DFT results

formula	symmetry	case	expt.	functional	remark	net magnetic moment μ [μB/atom]
tetragonal FeCo2Ge	P4/mmm, No. 123	(001) plane strained biaxially by -0.8%	unstrained FeCo2Ge (Fm-3m): saturation moment per atom 1.525 μB (polycrystal, magnetometry)	TM	-	1.35
tetragonal CuZnO2	I4_1/amd, No. 141	-	-	r²SCAN	-	0.25
FeRh6Pd	Pmm2	-	-	r²SCAN	not the ground state	0.65
Cs2MoBr5I	I4mm	-0.75% biaxial strain in the (001) plane	-	r²SCAN	-	0.22
HfZrIr2Co2Pb2	P-4m2	-	-	r²SCAN	doubtful: it relaxed to a cell whose proportions differ from the given one's by over 8%	0.50
rhombohedral manganese(III) sulfide (Mn2S3)	R-3c, No. 167	(0001) plane strained biaxially by -0.5%	-	r²SCAN	-	0.00
orthorhombic Cr3Ni5	Cmmm, No. 65	-	-	LDA	doubtful	0.20
tetragonal MnPtPd2	P4/mmm, No. 123	-	-	r²SCAN	-	1.23
MnSn6	Cmcm	at 2 GPa	-	PBEsol	-	0.42
CoPd4	I4/m	spins alternating (101) planes	-	PBEsol	-	0.00
trigonal Cs2NaCrI6	P-3m1, No. 164	-	-	PBEsol	-	0.30
monoclinic Co2CuAl4	C2/m, No. 12	-	-	LDA	-	0.21